- Ge4Si (I-4m2): r2SCAN a-axis lattice constant 3.975 angstrom, unit-cell edge length c 28.11 angstrom
- SiGeO4 (P21), (100) surface, 4.4 Å film: PBEsol E_vac − E_CBM 4.33 eV
- ringwoodite (Mg2SiO4): HSE06@PBE computed largest gap near E_F 6.690 eV, computed energy gap between occupied and unoccupied states 6.690 eV [expt.: Mg2SiO4 (forsterite, Pnma): band gap 8.7 eV (300 K, normal-incidence specular reflectance)]
- PdNiGe (0 0 1) (P4/nmm), 12.6 Å film: WC near-Fermi-level density of states (DOS, window half-width ≈ 0.2 eV) 0.194 states/eV per atom
- HfSiO4 (I41/amd): PBE0 computed band gap 8.04 eV [expt.: HfSiO4 (amorphous): band gap 6.0 eV]
- TaNbP2 (P-6m2): MACE-MPA-0 (machine-learned potential) volume per atom 15.5 Å³ per atom
- ScAl3O6 (R3), neutral vacant aluminum site (site 1 of 3), 40-atom cell, from the pure elements: PBEsol defect formation enthalpy ΔH_f 11.97 eV
- VS2 (P63/mmc), two-dimensional crystal, 1 layer: PBE+D3(BJ) net spin moment 0.31 Bohr magnetons per atom
- SnPb3SeS3 (Pm-3m): PET-MAD-S 1.6 (machine-learned potential) volume per atom 27.0 Å³ per atom
- chalcopyrite CuInSe2 (I-42d), (110) surface, 4.2 Å film: PBE E_vac − E_CBM 4.06 eV [expt.: CuInSe2 (chalcopyrite, I-42d): electron affinity 4.58 eV (300 K)]
- WC-type NbN: PBE near-Fermi-level density of states (DOS, window half-width ≈ 0.2 eV) 0.116 states/eV per atom
- CuGaW2O8 (P2): PBEsol a-axis lattice constant 4.598 angstrom, lattice constant b 5.634 angstrom, unit-cell edge length c 4.923 angstrom
- GaAlN2 (P3m1), (11-20) surface, 4.7 Å film: vdW-DF E_vac − E_CBM 3.79 eV
- Hg3S2Te (P3m1), zinc substitutional on mercury (next to 3 S and 1 Te), 1 in 12: r²SCAN+rVV10 energy of substitution -0.99 eV
- α-AgF2: PBEsol+D3(BJ) near-Fermi-level density of states (DOS, window half-width ≈ 0.4 eV) 0.559 states/eV per atom
- 3C-SiC (1 1 0), 6.2 Å film, hydrogen-capped: HSE06@PBE valence band maximum below the vacuum level 5.79 eV
- TiMoN2 (11-20) (P-6m2), 5.7 Å film: PBE (remark: doubtful: it includes the strain energy of another functional's geometry) surface energy per unit area 2.68 J/m²
- ordered K0.5Na0.5LaSn2O6 (Pmm2): PW91 (remark: doubtful: it includes the strain energy of another functional's geometry) ΔH_f -2.04 eV atom⁻¹
- ilmenite-type NaBiO3: SevenNet-0 (machine-learned potential) volume per atom 15.1 Å³ per atom [expt.: volume 14.30 Å³/atom (diffraction)]
- InTeI (P21/c), two-dimensional crystal, 2 layers: r²SCAN+D3(BJ) avg. NN distance r_NN 2.755 angstrom, vertical distance between the top and bottom atoms 12.15 angstrom, average interlayer spacing 7.234 angstrom
- CdHgS2 (P3m1), (11-20) surface, 8.3 Å film: HSE06@PBE computed band gap 2.24 eV
- alpha-LiAlO2 (11-20), 8.4 Å film: PBE computed band gap 3.54 eV
- Ta3Br8 (P-3m1), sheet, 1 layer: PET-MAD-S 1.6 (machine-learned potential) (remark: doubtful: it includes the strain energy of another functional's geometry) ΔH_f -1.11 eV atom⁻¹
- Cr (Im-3m), (110) surface, 22.1 Å film: PBE (remark: doubtful) electron work function 4.84 eV [expt.: Cr (Im-3m): work function 4.6 eV (clean surface)]
- VNbC2 (10-10) (R-3m), 4.4 Å film: PBE electron work function 4.39 eV
- BiTiO3 (R-3c): SevenNet-0 (machine-learned potential) (remark: doubtful: it relaxed to a cell whose proportions differ from the given one's by over 8%) volume per atom 12.5 Å³ per atom
- Be8SbTe7 (Fmm2), close pair: SCAN net spin magnetization integrated over the cell 0.000 μB, maximum local spin moment 0.000 μB
- orthorhombic SnSe (Pnma), aluminum substitutional on tin, 12.5% Al: rev-vdW-DF2 computed energy gap between occupied and unoccupied states 0.078 eV
- CsVBr3 (P63/mmc), neutral Br vacancy, 30-atom cell: r²SCAN+D3(BJ) (remark: not the ground state) net spin magnetization integrated over the cell 19 μB, maximum local spin moment 2.735 μB
- Ni3PdSiGe3 (Pm): optB86b-vdW near-Fermi-level density of states (DOS, window half-width ≈ 0.4 eV) 0.310 states/eV per atom
- Na2HgO2 (I4/mmm), neutral F interstitial, 25-atom cell, from the pure elements: PBEsol (remark: doubtful: it includes the strain energy of another functional's geometry) defect formation enthalpy ΔH_f -2.38 eV
- VAl3O6 (R3), neutral vacant vanadium site, 40-atom cell: PBE mean radial displacement of the defect's first coordination shell (positive outward) 0.122 angstrom, maximum host-atom displacement 0.349 angstrom